Calculated properties

Mn$_2$SnAl (P4/mmm, no. 123) / PBEsol+SOC / magnetic moment 1.10 Bohr magnetons per atom
Pt$_5$InGe (P4/mmm, no. 123) / DFT-PBEsol (remark: without LO-TO splitting) / ω$_{max}$(Γ) 245 cm-1
AuS2Cl (C2221), +1% uniaxial strain along [100] / DD-r2SCANH / calculated direct gap E$_g$,dir 2.045 eV / median of the energy distribution of optical transitions 3.533 eV
Si$_5$GeSn$_4$ (R3m, no. 160), -0.5% equibiaxial strain in (10$\bar{1}$0) / DFT-r2SCAN / unit cell dimension c 50.97 Å / mass density 4.432 g/cm3 / nearest-neighbor distance averaged over all atoms 2.444 Å / shortest Sn–X distance (X in the first shell) 2.573 Å / maximum distance from Sn to its first-shell neighbors 2.821 Å / lattice strain Δd/d$_0$ of the (10$\bar{1}$0) planes 0.280 %
LiAlW$_2$O$_8$ (P$\bar{3}$m1, no. 164) / DFT-PBEsol / minimum optical phonon frequency ω$_{min}$ at the Γ point (imaginary modes negative) -30.27 cm-1 / average electronic part of the relative permittivity 3.423 / threshold energy for strong absorption (10 per micrometer) 4.651 eV / R at 589 nm 13.24 % / index of refraction at 589 nm 2.144 / imaginary refractive index (589 nm) 0.000
Sr$_2$NdRuO$_6$ (Fm$\bar{3}$m, no. 225) / SevenNet-l3i5 (machine-learned potential) / minimum optical phonon frequency ω$_{min}$ at the Γ point (imaginary modes negative) -174.5 cm-1
ZrAlNi$_6$ (P4/mmm, no. 123), in the ZrCoNi$_6$ lattice / r2SCAN+rVV10 / electronic DOS in a window of about ±0.2 eV centered on the Fermi energy 0.771 states/eV per atom
K$_2$TeI$_2$Br$_2$ (P4$_2$/mnm, no. 136) / DFT-r2SCAN / E$_f$ -1.26 eV per atom
MgMnSe$_2$ (P4/mmm, no. 123), at a pressure of 10 GPa / r2SCAN+SOC (remark: not the ground state) / electronic DOS in a window of about ±0.4 eV centered on the Fermi energy 0.173 states/eV per atom / largest atomic spin magnetic moment 4.308 μB / maximum absolute local orbital moment 0.009 μB
TiMnTe$_4$ (P$\bar{3}$m1, no. 164), +3% equibiaxial strain in (0001) / vdW-DF-cx / magnetic moment 0.49 Bohr magnetons per atom
TaVW6 (Cmmm) / PET-OMat-S (machine-learned potential) / modulus of rigidity (Hill average) 104.2 GPa / Hill-averaged Young's modulus 276.8 GPa / isotropic Poisson ratio (VRH) 0.328 / v$_L$ (polycrystal) 4.857 km s⁻¹ / S-wave velocity of the polycrystalline material 2.457 km s⁻¹ / Debye temperature derived from elastic moduli 325.1 K
UO$_2$Br (Cmcm, no. 63), [100] axis strained uniaxially by +0.8% / B3PW91 / magnetic moment 0.25 Bohr magnetons per atom
Ru$_3$NiGa$_4$ (R$\bar{3}$m, no. 166) / SevenNet-l3i5 (machine-learned potential) / E$_f$ -0.35 eV per atom
cubic CsPbBr3 (Pm-3m), +1% uniaxial strain along [110], other dimensions held / SCAN / directional harmonic mean hole mass ⟨1/m$_h$*⟩⁻¹ 0.170 m₀ / E$_{strain}$ -0.165 meV/atom / stress along the uniaxial loading direction (positive for tension) 0.325 GPa; vs experimental value: unstrained CsPbBr3 (Pnma): hole mass 0.26 m_e (angle-resolved photoelectron spectroscopy)
C$_{24}$H$_{20}$ClNO$_2$Se$_2$ (P$\bar{1}$, no. 2) / r2SCAN+D3(BJ) / E$_f$ -0.09 eV per atom
TiMo$_2$TaSi$_4$ (Pmm2, no. 25) / BEEF-vdW / electronic DOS in a window of about ±0.2 eV centered on the Fermi energy 0.437 states/eV per atom
Fe2CoGe (F-43m), +2% biaxial strain in the (110) plane / MS-B86bl / magnetic moment 1.27 Bohr magnetons per atom; vs experimental value: unstrained Fe2CoGe (F-43m): saturation moment per atom 1.25 μB (polycrystal, 5 K, SQUID magnetometry at 5 T)
Zr$_2$Ti$_2$CrN$_5$ (Cm, no. 8), uud state / DFT-PBEsol / cell length a 5.321 Å / lattice parameter b 3.071 Å / unit cell dimension c 12.50 Å / mass density 6.574 g/cm3 / nearest-neighbor distance averaged over all atoms 2.138 Å
BaRa2Ga3Si3H3 (R3) / rMS-RPBEl / E$_f$ -0.33 eV per atom
Hg$_2$ZnS$_2$Se (I4mm, no. 107) / DFT-PBEsol (remark: without LO-TO splitting) / ω$_{max}$(Γ) 249 cm-1
Ga3AlN3P (R3m) / rMGGAC / directional harmonic mean hole mass ⟨1/m$_h$*⟩⁻¹ 0.414 m₀
TiPtSi$_2$ (Pmmm, no. 47), [010] axis strained uniaxially by -3% / DFT-r2SCAN / maximum distance from Ti to its first-shell neighbors 2.841 Å / average transverse strain 1.624 %
CoAu$_2$Ga$_2$ (P3m1, no. 156) / DFT-PBEsol / volume per atom 16.2 Å³/atom
Zn$_3$TlInSe$_6$ (R3, no. 146) / DFT-HSE06 / volume per atom 26.3 Å³/atom